At the DFT-PBE level, ZrTi3Si4 (space group Pm) (remark: doubtful: it includes the strain energy of another functional's geometry) shows a ΔH$_f$ of -0.79 eV atom⁻¹. At the DFT-PBE level, La$_2$HfCo$_{16}$ (space group R3m) shows a ΔH$_f$ of -0.08 eV atom⁻¹. At the DFT-PBE level, a free-standing 2D crystal of WMoS$_4$ (-1.5% in-plane biaxial strain) shows an elastic strain energy of 7.645 meV/atom and an average in-plane stress σ$_{2D}$ (+ tensile, − compressive) of -2.702 N/m. In the lab, Co3TeO6 (R3) shows a = 5.187, c = 13.802 Å (300 K, neutron powder diffraction). At the DFT-PBEsol level, tricobalt tellurate (space group R3) (remark: not the ground state) shows a lattice constant a of 5.120 Å, a cell parameter along the c axis of 13.83 Å, a ρ$_{calc}$ of 6.354 g/cm3 and an average nearest-neighbor distance of 1.984 Å. At the DFT-PBE level, YIn$_2$N$_3$ (space group Immm) (remark: doubtful: the gap is so narrow that the bands may be inverted) shows a CBM effective mass of 0.08 m_e. In the lab, unstrained Rh (Fm-3m) shows a volume of 13.75 Å³/atom (diffraction). At the PET-OMat-S (machine-learned potential) level, hcp Rh (space group P63/mmc) (+2.4% uniaxial strain along [11-20]) shows an atomic volume of 14.3 A^3/atom. According to PET-MAD-S 1.6 (machine-learned potential), GaAl$_3$B$_2$N$_6$ (space group P3m1) has a G$_H$ of 99.01 GPa, a Young's modulus E in the Hill approximation of 260.0 GPa, a single-crystal elastic constant C11 of 338.9 GPa, a single-crystal elastic constant C12 of 195.1 GPa, a single-crystal elastic constant C13 of 117.7 GPa and a single-crystal elastic constant C33 of 565.3 GPa. In the lab, KAuO2 (Pmmm) shows a volume of 15.75 Å³/atom (diffraction). According to DFT-PBEsol, potassium aurate (space group P$\bar{3}$m1) has an atomic volume of 15.3 A^3/atom. At the DFT-r2SCAN level, In$_3$GaAs$_2$Sb$_2$ (space group Cm) (+2.4% isotropic strain within the (010) plane) shows an elastic strain energy of 11.24 meV/atom and an average in-plane normal stress (+ tensile, − compressive) of 2.435 GPa. According to DFT-PBEsol, Pb$_2$SnSSe$_2$ (space group Immm) (+1.5% strain applied along the [100] axis) has a longest Se–X distance (X = first-shell neighbor) of 3.072 Å and a mean lateral strain ε$_{lat}$ of -0.477 %. At the DFT-r2SCAN level, Sr$_3$ZrTiRuO$_9$ (space group P3m1) shows a net spin moment of 0.13 μB per atom. According to PBE+D3(BJ), AlB$_7$N$_6$P$_2$ (space group Pm) has an atomic volume of 11.7 A^3/atom. Experimentally, SiO2 (amorphous) has an electron mass of 0.5 m_e (film, tunnelling effective mass, thermally grown thin oxide, Fowler-Nordheim tunnelling). At the DFT-PBE level, SiO2 (space group P6422) (+3% biaxial strain in the (0001) plane) shows a CBM effective mass of 0.51 m_e. According to DFT-PBE, barium hexafluorogermanate (space group R$\bar{3}$m) (+2.4% biaxial strain parallel to (0001), zero out-of-plane strain) has an average in-plane normal stress (+ tensile, − compressive) of 2.079 GPa. According to HSEsol, TiSi$_2$C$_3$ (space group P3m1) has a calculated band gap of 1.31 eV. At the rigid-ion Morse (force field) level, SnGe$_2$SiO$_8$ (space group Imm2) (+1.5% isotropic strain within the (100) plane) shows an atomic volume of 10.0 A^3/atom. According to DFT-PBE, Rb$_2$Mg$_2$SbBi (space group P4mm) (-1% strain applied along the [001] axis) (remark: without LO-TO splitting) has a top zone-centre optical mode of 243 cm-1. At the DFT-r2SCAN level, a free-standing 2D crystal of WNbTe4 (+1% biaxial strain in its plane) shows an average nearest-neighbor distance of 2.779 Å, a height difference Δz between the highest and lowest atoms of 4.228 Å, a shortest Nb–neighbor distance in the first coordination shell of 2.763 Å and a longest Nb–X distance (X = first-shell neighbor) of 2.976 Å. At the HSE06@PBE level, Mg2ZnO3 (space group P-6m2) (+1% biaxial strain in the (0001) plane) shows a calculated minimum direct energy gap of 4.259 eV. At the DFT-PBE level, PbZnSeTe (space group P3m1) shows a ΔH$_f$ of -0.35 eV atom⁻¹. According to DFT-PBEsol, Cd2HgS3 (space group I-4m2) (+2% biaxial strain in the (001) plane, other dimensions held) has a calculated band gap of 0.34 eV. In the lab, ZrSiO4 (phase not stated) shows an electronic permittivity of 3.8 (refractive index squared). In the lab, ZrSiO4 (zircon, I41/amd) shows a refractive index of 1.94 (at 589 nm, mean over optical directions). According to DFT-PBEsol, zirconium orthosilicate (space group P2$_1$2$_1$2) has a lowest q = 0 optical phonon frequency ν$_{opt}$ (minus sign if imaginary) of -103.1 cm-1, an ε$_∞$ (isotropic average) of 4.718 and a long-wavelength refractive index n$_∞$ averaged over polarisation directions of 2.172. According to GFN1-xTB (tight binding), Ga$_2$AlAs$_3$ (space group P3m1) (-2.4% isotropic strain within the (10$\bar{1}$0) plane) has a lowest q = 0 optical phonon frequency ν$_{opt}$ (minus sign if imaginary) of 38.62 cm-1. At the SevenNet-0 (machine-learned potential) level, Mn$_3$Pt (space group P$\bar{4}$m2) (-1.5% isotropic strain within the (001) plane) (remark: doubtful) shows an elastic strain energy of 3.572 meV/atom and an average in-plane normal stress (+ tensile, − compressive) of -3.206 GPa. According to LDA+SOC, LaScTe$_3$ (space group P3m1) (keeping the LaAlTe$_3$ lattice) has a direction-averaged hole mass m$_h$ (harmonic mean) of 0.618 m_e. According to r2SCAN0, HfZr$_2$TiO$_8$ (space group P$\bar{4}$2m) has a calculated minimum direct energy gap of 6.225 eV. At the MS2 level, ordered K$_{0.5}$Li$_{0.5}$HTe (space group Pm) (uniaxially strained by +1.6% along [001]) shows a direction-averaged hole mass m$_h$ (harmonic mean) of 0.913 m_e. At the DFT-PBEsol level, Sn$_2$Ge$_3$S$_2$Te$_3$ (space group Cm) (-0.8% strain applied along the [010] axis) shows an atomic volume of 25.0 A^3/atom. At the DFT-PBEsol level, a free-standing 2D crystal of Cu$_3$Ga$_3$Se$_2$STe$_3$ shows an average nearest-neighbor distance of 2.421 Å, a height difference Δz between the highest and lowest atoms of 5.543 Å, a lattice constant a of 6.352 Å and an average Cu-site bond length (4 nearest neighbors) of 2.482 Å. According to DFT-PBE, Ti$_3$VO$_8$ (space group Cm) (+1% isotropic strain within the (001) plane) has a maximum local spin moment of 0.702 μ_B, an elastic strain energy of 1.800 meV/atom and an average in-plane normal stress (+ tensile, − compressive) of 2.505 GPa. At the DFT-PBEsol level, hcp magnesium metal (-3.6% biaxial strain parallel to (11$\bar{2}$0), zero out-of-plane strain) shows a lowest q = 0 optical phonon frequency ν$_{opt}$ (minus sign if imaginary) of 134.8 cm-1. At the LAK level, PZT 50/50 (space group P4/mmm) (7.5 GPa) shows a calculated minimum direct energy gap of 2.234 eV.